crystal & space group & case & expt. & method & calculated Eg (direct) [eV] \\
\hline
O2Sn & P6222 & - & O2Sn (rutile, P42/mnm): band gap 3.62 eV (298 K) & HSEsol & 3.541 \\
C2HfSi & R3m & - & - & HSE06 & 2.072 \\
S2TeZn3 & P3m1 & - & - & HSEsol & 1.260 \\
α-cristobalite-like CO2 & P41212 & - & - & PBEsol & 6.642 \\
MgZnO2 & C2/m & +1% uniaxial strain along [010] & MgZnO2 (alloy, P63mc): band gap 4.5 eV (film) & PBE0 & 4.536 \\
zinc-blende SZn & - & - & band gap 3.6 eV (sphalerite) & vdW-DF-cx & 2.322 \\
CdCl2 & P-3m1 & - & CdCl2 (R-3m): band gap 6.4 eV (single crystal, near-normal-incidence reflectance) & r2SCAN & 4.049 \\
O4PSc & I-4 & - & - & GW (G0W0@PBE) & 7.359 \\
Li2NbO6Ta & R-3 & -3% uniaxial deformation along [11-20] & - & PBE & 2.945 \\
In6SSe5 & Cm & - & - & r2SCAN+rVV10 & 0.767 \\
Y2Pd2BiSb & R3m & - & - & PBEsol & 0.581 \\
Br6K2Se & Fm-3m & P = 2 GPa & - & GW (G0W0@PBE) & 2.770 \\